Calculated properties

Calculations on Mg2CdO3 [P2/m] with DFT-r2SCAN yield an average volume per atom of 11 Å3/atom. With DFT-r2SCAN, we obtain for Sc8AsPBi6 [Immm] (+1% biaxial strain in the (100) plane, other dimensions held) a ⟨d_NN⟩ of 2.876 Å, a shortest Bi–X distance (X in the first shell) of 2.949 Å and a longest center-to-vertex distance in the Bi coordination polyhedron of 3.137 Å. Calculations on PbCdSe2 [P3m1] with DFT (LDA) yield an average volume per atom of 32 Å3/atom. Calculations on As2O3 [R3m] (-1% uniaxial strain along [1-100]) with SCAN+rVV10 yield an average volume per atom of 18 Å3/atom. As measured, unstrained As2O3 (P21/c) has a volume of 15.74 Å³/atom (diffraction).